| crystal | symmetry | system | functional | remark | result | expt. |
|---|---|---|---|---|---|---|
| HfVTi$_2$S$_8$ | P3m1, No. 156 | on the lattice of HfZrTi2S8 | r²SCAN+rVV10 | - | maximum local spin moment 1.307 Bohr magnetons | - |
| Sr2MnI6 | P-31m | - | r2SCAN meta-GGA | - | maximum local spin moment 4.493 Bohr magnetons | - |
| Sr2MnWO6 | I4/m | - | PBE0-1/3 | not the ground state | maximum local spin moment 4.574 Bohr magnetons | Sr2MnWO6 (P21/c): ordered moment 4.54 μB (for Mn, 2.4 K, neutron powder diffraction) |
| nickel(II) oxide | R$\bar{3}$m, No. 166 | -0.75% uniaxial strain along [11-20] | DD-PBE0 | - | maximum local spin moment 1.422 Bohr magnetons | unstrained NiO (rhombohedral, R-3m): ordered moment 2 μB (for Ni, neutron diffraction) |
| CoBa$_2$I$_6$ | C2/m, No. 12 | - | M08-SO | - | maximum local spin moment 2.689 Bohr magnetons | - |
| Nb2V2Au3 | P3m1 | - | DFT (PBEsol) | not the ground state; doubtful: two programs disagree under PBEsol | maximum local spin moment 0.953 Bohr magnetons | - |
| CrSnO$_2$ | P6$_3$/mmc, No. 194 | - | LDA (VWN) | - | maximum local spin moment 2.626 Bohr magnetons | - |
| FrRuCl$_6$ | R$\bar{3}$, No. 148 | - | MS-PBEl | not the ground state | maximum local spin moment 1.993 Bohr magnetons | - |
| FrRuF$_6$ | R$\bar{3}$m, No. 166 | - | optB86b-vdW | - | maximum local spin moment 2.068 Bohr magnetons | - |
| InCrO2 | R-3m | +1.5% biaxial strain in the (11-20) plane, other dimensions held | HSE06 hybrid DFT | - | maximum local spin moment 2.651 Bohr magnetons; E$_{strain}$ 7.279 meV per atom; mean in-plane normal stress in the tension-positive convention 5.903 GPa | - |
| AuCrO$_2$ | P6$_3$/mmc, No. 194 | - | LAK | not the ground state | maximum local spin moment 2.926 Bohr magnetons | - |
| GdHAt$_2$ | P6$_3$/mmc, No. 194 | on the lattice of LuHAt2 | HSE06+D3(BJ) | - | maximum local spin moment 6.912 Bohr magnetons | - |
| KFeI$_4$ | P$\bar{4}$, No. 81 | - | HSE06 hybrid DFT | - | maximum local spin moment 3.806 Bohr magnetons | - |
| defect chalcopyrite manganese gallium selenide | - | -1.2% biaxial strain in the (001) plane | mBJ | - | maximum local spin moment 4.244 Bohr magnetons | unstrained MnGa2Se4 (I-4): ordered moment 4.8 μB (for Mn, neutron powder diffraction at 4.2 and 3 K) |
| FeCl4 | Cmmm | - | DFT-LDA | - | maximum local spin moment 1.558 Bohr magnetons | - |
| Mn$_2$OSe | I$\bar{4}$2d, No. 122 | on the lattice of Cd2OSe | HSE06 hybrid DFT | - | maximum local spin moment 4.430 Bohr magnetons | - |
| Ba3NiO4 | R-3c | -2.4% uniaxial strain along [11-20] | HSE06 hybrid DFT | - | maximum local spin moment 1.509 Bohr magnetons; E$_{strain}$ 3.641 meV per atom; uniaxial tensile stress (negative in compression) -2.721 GPa | - |
| BaSr$_2$NiO$_4$ | C2/c, No. 15 | at 2.5 GPa | DFT (PBEsol) | - | maximum local spin moment 1.226 Bohr magnetons | - |
| GdTaO4 | P2/c | -2% biaxial strain in the (001) plane | PBEsol+SOC | - | maximum local spin moment 6.740 Bohr magnetons; magnitude of the largest atomic orbital magnetic moment 0.014 Bohr magnetons | - |
| MnHfO3 | R-3 | - | mBEEF | - | maximum local spin moment 4.557 Bohr magnetons | - |
| Na2NiO2 | P-3m1 | - | HSE06 hybrid DFT | - | maximum local spin moment 1.547 Bohr magnetons | - |
| Ba$_2$SnMnO$_6$ | Fm$\bar{3}$m, No. 225 | - | HSE06 hybrid DFT | not the ground state | maximum local spin moment 2.764 Bohr magnetons | - |
| VClBr$_3$ | Pmn2$_1$, No. 31 | at 1 GPa | r²SCAN+rVV10 | - | maximum local spin moment 0.973 Bohr magnetons | - |
| CdMnCr$_4$Se$_8$ | F$\bar{4}$3m, No. 216 | on the lattice of MgMnCr4Se8 | mBEEF | - | maximum local spin moment 4.386 Bohr magnetons | - |
| K$_2$MnCl$_4$Br$_2$ | I4/mmm, No. 139 | +2.4% biaxial strain in the (001) plane | DFT (PBEsol) | - | maximum local spin moment 2.828 Bohr magnetons; E$_{strain}$ 1.755 meV per atom; mean in-plane normal stress in the tension-positive convention 0.423 GPa | - |
| Ba4FeCoO6 | C2/m | - | PBEsol+SOC | - | maximum local spin moment 2.968 Bohr magnetons; magnitude of the largest atomic orbital magnetic moment 0.183 Bohr magnetons | - |
| La$_6$IrO$_{12}$ | R$\bar{3}$, No. 148 | - | r2SCAN meta-GGA | - | maximum local spin moment 1.223 Bohr magnetons | - |
| VPtSSe$_3$ | Pm, No. 6 | - | HSE12s | - | maximum local spin moment 1.280 Bohr magnetons | - |
| Pb$_2$VO$_4$ | I4/mmm, No. 139 | on the lattice of Ba2VO4 | HSE03 | - | maximum local spin moment 0.849 Bohr magnetons | - |
| Mg$_3$NiO$_4$ | Pm$\bar{3}$m, No. 221 | - | r2SCAN meta-GGA | - | maximum local spin moment 1.572 Bohr magnetons | - |
| Mg$_3$Mn$_3$Se$_4$Te$_2$ | P3m1, No. 156 | on the lattice of Mg3Zn3Se4Te2 | DFT-LDA | - | maximum local spin moment 4.759 Bohr magnetons | - |
| MgCr2SnO6 | R3 | on the lattice of MnCr2SnO6 | r²SCAN+rVV10 | - | maximum local spin moment 2.613 Bohr magnetons | - |